First-principles data

MoSSe (P6_3mc), Bi-for-S substitution (BiS), 1/8 substitution by LDA (remark: doubtful) → net spin moment of the cell 0.001 μB, largest spin moment on one atom 0.000 μB
Sr2F3Cl(11-20) slab (R3m), t_film = 8.3 Å by PBE0@PBE → calculated band gap 7.14 eV
ordered Sn0.5Si0.5O2 (Cmmm), neutral Sn vacancy (VSn), calculated in a cell of 24 atoms by r2SCAN (remark: doubtful: the moment doesn't fit the electron count, so bands are partly filled on this k-mesh) → net spin moment of the cell 1.833 μB, largest spin moment on one atom 0.226 μB
TiZnSb2 (R3m), ultrathin sheet, 1-layer slab by LDA (remark: doubtful) → ionization potential 4.74 eV
Zn2CaAsSb (P3m1), neutral Sb vacancy (VSb), calculated in a cell of 30 atoms by PBEsol → density of states within about 0.4 eV of the Fermi level 0.133 states/eV per atom
rhombohedral BiFeO3 (R3c) by WC → largest spin moment on one atom 3.707 μB [measured: ordered moment = 4.11 μB (rhombohedrally distorted perovskite, single crystal, for Fe)]
orthorhombic ZnSb (Pbca), Ge substituting for Sb, 1 in 16 by r2SCAN → substitution energy 0.79 eV
SbSeBr (antimony selenide bromide) (Pnma), Te-for-Br substitution (TeBr), 1/8 substitution by LDA (remark: doubtful: the moment doesn't fit the electron count, so bands are partly filled on this k-mesh) → net spin moment of the cell 0.677 μB, largest spin moment on one atom 0.159 μB
V2F3Br3, ultrathin sheet by r2SCAN+rVV10 (remark: doubtful) → work function 6.12 eV
Ba2H3NO6 (P-62m) by PBE → volume 13.9 Å³ per atom [measured: volume = 13.09 Å³/atom (150 K, diffraction)]
ordered RuGe0.25Si0.75 (R3), neutral Ge vacancy (VGe), calculated in a cell of 32 atoms by LDA → mean outward shift of the defect site's first shell of neighbours -0.065 Å, largest shift of a host atom 0.133 Å
W3NbS8 (P-6m2), neutral S vacancy (VS) (site 3 of 4), calculated in a cell of 36 atoms by PBE+D3(BJ) → mean outward shift of the defect site's first shell of neighbours -0.024 Å, largest shift of a host atom 0.032 Å
PbCl2-type barium dichloride(001) slab, t_film = 18.7 Å by PBEsol+D3 → calculated band gap 5.17 eV
Fe4Co (I4/mmm), (001) surface, 14.3 Å film by r2SCAN+rVV10 → net magnetic moment 2.63 μB per atom
LiGaTe2, (11-20) film, about 11 Å thick (on the ordered crystal's own axes) by PBE → lattice constant a 7.639 Å, lattice constant b 7.705 Å, mean distance to the nearest neighbour 2.599 Å, height between the outermost atoms 9.998 Å
beta-trigermanium tetranitride(0001) slab (P6_3/m), t_film = 7.7 Å by TPSS → electron affinity 4.96 eV
Ti3AlC2 (titanium aluminium carbide 312) (P6_3/mmc), P-for-C substitution (PC), with 8.33% phosphorus by PW91 → density of states within about 0.4 eV of the Fermi level 0.356 states/eV per atom
SnSTe (P3m1), Sb-for-Te substitution (SbTe) (site 2 of 2), 1/8 substitution by rev-vdW-DF2 → substitution energy -0.16 eV
BiSbSeTe2 (C2/m), ultrathin sheet, 1-layer slab by HSE06@PBE → calculated band gap 1.16 eV
InGaSSe (P3m1), sheet, 2 layers by LDA (remark: doubtful) → ionization potential 6.23 eV
MnP-type palladium monosilicide(010) slab, t_film = 8.6 Å by PBEsol → mean distance to the nearest neighbour 2.386 Å, distance between the film's outermost nuclei 6.662 Å, shortest distance between two atoms 2.350 Å
IrMn2Ge(110) slab (F-43m), t_film = 4.1 Å by r2SCAN → net magnetic moment 2.09 μB per atom
SiGe3 (P3m1) by rev-vdW-DF2 → formation energy 0.05 eV per atom
PbHgLa2Si2 (Imm2) by PBEsol → formation energy -0.47 eV per atom
ZnCd3Mg2O6 (C2/m) by AM05 (remark: doubtful: it includes the strain energy of another functional's geometry) → energy of mixing from Mg5ZnO6 and Cd5ZnO6 in the C2/m structure 28.11 meV/atom
Mn3Ir (P63/mmc), (0001) surface, 6.0 Å film by PBEsol (remark: doubtful) → mean distance to the nearest neighbour 2.406 Å, distance between the film's outermost nuclei 3.925 Å, shortest distance between two atoms 2.376 Å
PtIr6 (Immm) by SevenNet-l3i5 (machine-learned potential) → shear modulus (Hill average) 106.8 GPa, Young's modulus (Hill average) 289.4 GPa
AuNi(110) slab (P4/mmm), t_film = 8.3 Å by PBE → density of states within about 0.2 eV of the Fermi level 1.424 states/eV per atom, spin polarisation near the Fermi level -70.42 %, largest spin moment on one atom 0.504 μB
ordered In0.5Ga0.5Se (R3m), ultrathin sheet, 3-layer by r2SCAN (remark: doubtful) → electron affinity 4.88 eV
InBP2 (P3m1), neutral In antisite on the B site (InB), calculated in a cell of 36 atoms by r2SCAN → mean outward shift of the defect site's first shell of neighbours 0.386 Å, largest shift of a host atom 0.450 Å
Ta, (001) film, about 10 Å thick by PBE → lattice constant a 3.319 Å, mean distance to the nearest neighbour 2.796 Å, height between the outermost atoms 7.932 Å
AlGa2Sc2N5 (R-3m), neutral Ga antisite on the Al site (GaAl), calculated in a cell of 40 atoms by optB86b-vdW → calculated widest gap near the Fermi level 1.254 eV, calculated gap between filled and empty levels 1.254 eV